Formula, Symmetry, System, experimental value, Functional, Remark, Result
BS, R3m, -, -, mBEEF, -, calculated minimum direct band gap 3.610 eV
BeHg₂Se₂Te, Imm2, -, -, MGGAC, -, calculated minimum direct band gap 1.260 eV
Cu2HgGeTe2SSe, Cm, -, -, DFT-HSE06, doubtful, calculated minimum direct band gap 0.513 eV
BaMgB₂O₅, C2, under biaxial strain of -0.5% in the (100) plane, -, DFT-HSE06, -, calculated minimum direct band gap 6.446 eV; energy difference ΔE with respect to the unstrained lattice 0.229 meV atom⁻¹; direction-averaged in-plane stress σip (positive for tension) -0.553 GPa
RbRhS₂, R3̄m, in the KRhS₂ lattice, -, DFT-HSE06, -, calculated minimum direct band gap 2.329 eV
KHO, Cmc2₁, -, -, DFT-HSE06, -, calculated minimum direct band gap 5.623 eV
zinc metagermanate (ZnGeO₃), R32, in the ZnSnO₃ lattice, -, DFT-PBEsol, -, calculated minimum direct band gap 0.962 eV
MgGa₂GeN₄, Pm, -, -, DFT (LDA), -, calculated minimum direct band gap 1.626 eV
Ba₂AuBi, Fm3̄m, in the Ba₂AuSb lattice, -, DFT-HSE06, -, calculated minimum direct band gap 1.165 eV
β-gallium(II) sulfide, P6₃/mmc, +2.25% [0001] uniaxial strain, "unstrained GaS (P63/mmc): smallest direct gap 2.83 eV (single crystal, 298 K, peak position, possibly excitonic, reflection peak)", HSE06+D3(BJ), -, calculated minimum direct band gap 2.927 eV
KMgBi, P4/nmm, at 8 GPa, "KMgBi (P4/nmm) at ambient pressure: band gap 0.02 eV (single crystal, 5.2 K, scanning tunnelling spectroscopy)", DFT-PBEsol, -, calculated minimum direct band gap 1.194 eV
wurtzite BAs, P63mc, at 4 GPa, "BAs (F-43m) at ambient pressure: smallest direct gap 4.12 eV (298 K, ellipsometry)", GLLB-SC, -, calculated minimum direct band gap 2.712 eV
PtPdSe4, P21/c, "+4.5% biaxial strain in the (001) plane, other dimensions held", -, mBEEF, -, calculated minimum direct band gap 0.950 eV
AuGaI₄, I4̄, -, -, DFT-HSE06, -, calculated minimum direct band gap 2.905 eV
Mg₃Cd₂HgS₆, P3m1, -, -, LDA (VWN), -, calculated minimum direct band gap 0.922 eV
Al₃As₂Sb, I4̄m2, under biaxial strain of +1.5% in the (110) plane, -, PBEsol+D3(BJ), -, calculated minimum direct band gap 0.974 eV
AgAuICl, Cm, -, -, DD-RSH-CAM, -, calculated minimum direct band gap 4.204 eV
NaLiTa₂S₄, P3̄m1, under biaxial strain of -0.5% in the (0001) plane, -, DFT-r2SCAN, -, calculated minimum direct band gap 1.698 eV
Sc₂Se₂Te, Immm, P = 4 GPa, -, DFT-HSE06, -, calculated minimum direct band gap 1.897 eV
NbFe₂In, Fm3̄m, -, -, DFT-HSE06, -, calculated minimum direct band gap 1.695 eV
SiGe, P3m1, P = 3 GPa, -, GW (G₀W₀@PBEsol), -, calculated minimum direct band gap 1.418 eV
Al₂Ge₂O₇, C2/m, -, -, MGGAC, -, calculated minimum direct band gap 5.094 eV
PbSnSSe, Cm, -, -, r2SCAN0, -, calculated minimum direct band gap 2.220 eV
CsKSe₆At₂, R3, -, -, PBE0, -, calculated minimum direct band gap 2.886 eV
MgTiO3, C2/m, on the lattice of MgSiO3, unstrained MgTiO3 (R-3): band gap 3.7 eV (298 K), optB86b-vdW, -, calculated minimum direct band gap 3.866 eV
zircon-type scandium vanadate, -, P = 6 GPa, "ScVO4 (I41/amd) at ambient pressure: optical gap 3.49 eV (77 K, lowest band of the luminescence excitation spectrum)", PBE0+SOC, -, calculated minimum direct band gap 4.973 eV
Ga₂Al₃P₃As₂, Imm2, P = 2 GPa, -, DFT-HSE06, -, calculated minimum direct band gap 2.209 eV
tin dioxide (SnO₂), C2/m, -, "SnO2 (P42/mnm): band gap 3.3 eV (powder, diffuse-reflectance absorption edge)", HSEsol, -, calculated minimum direct band gap 3.488 eV
h-boron nitride, -, +0.75% [11̄00] uniaxial strain, "BN (hexagonal (layered), P63/mmc): smallest direct gap 6.42 eV (film, 300 K, photocurrent excitation spectroscopy)", rVV10, -, calculated minimum direct band gap 4.561 eV
CuIn3P2Se2, P-4m2, -, -, DFT-HSE06, -, calculated minimum direct band gap 0.866 eV
Cd₃SbClI₂, Pm, -, -, rSCAN, -, calculated minimum direct band gap 0.924 eV
Li2InAlSe4, I-4, -, -, DFT-HSE06, -, calculated minimum direct band gap 3.202 eV